Simulation summary

We ran HISS on In3Ga4Sb7 in R3m and found that its calculated Eg is 0.42 eV.
We ran DD-r2SCANH on Cd1 Mg2 O5 Zn2 in Imm2 and found that its calculated Eg is 3.66 eV.
When hexagonal Ni3Sn (-0.8% biaxial strain in the (10-10) plane) is calculated with hybrid DFT (HSE06), the calculated Eg is 0.00 eV. Experimentally, unstrained Ni3Sn (P63/mmc) has a band gap of 0 eV (metallic, no gap).
When S1 Se2 Te2 Zn5 in I4mm is calculated with hybrid DFT (HSE06), the calculated Eg is 0.00 eV.
When wurtzite CdS in P63mc (-2% uniaxial strain along [0001]) is calculated with LC-ωPBE, the calculated Eg is 7.09 eV. Experimentally, unstrained CdS (P63mc) has a band gap of 2.4 eV (295 K).
We ran evGW0@r2SCAN on zinc-blende AlAs (-0.75% biaxial strain in the (110) plane) and found that its calculated Eg is 2.17 eV. In experiments on unstrained AlAs (zincblende, F-43m), the band gap is 2.15 eV (298 K).
We ran hybrid DFT (HSE06) on HfTi4S10 in C2/m (-0.8% biaxial strain in the (001) plane) and found that its calculated Eg is 0.75 eV.
When Ir1 Lu1 in P6_3/mmc (+2.4% uniaxial strain along [0001]) is calculated with hybrid DFT (HSE06), the calculated Eg is 0.00 eV.
We ran DFT (PBEsol) on alpha-Zr2N2S and found that its calculated Eg is 0.53 eV. Experiment gives Zr2N2S (P63/mmc) an optical gap of 2.9 eV (film, nanostructure, 99 nm, ellipsometry).
When tetragonal PbTiO3 in P4mm (+1.2% shear strain between [100] and [001]) is calculated with PBE0-1/3, the calculated Eg is 4.36 eV.
We ran hybrid DFT (HSE06) on Al2 Hg1 Te4 in P-42m and found that its calculated Eg is 1.53 eV.
We ran TASK on S2 Te1 in P-3m1 (+3% biaxial strain in the (0001) plane, other dimensions held) and found that its calculated Eg is 0.36 eV.
We ran HSEsol on Au2SbAsS4 in P1 and found that its calculated Eg is 1.71 eV.
When Na2 O2 Pd1 in Cmc2_1 is calculated with DFT (r2SCAN), the calculated Eg is 1.87 eV.
When HgZn3S2Te2 in P3m1 is calculated with hybrid DFT (HSE06), the calculated Eg is 0.20 eV.
When KNa2POS3 in Cm (at 1 GPa) is calculated with hybrid DFT (HSE06), the calculated Eg is 4.36 eV.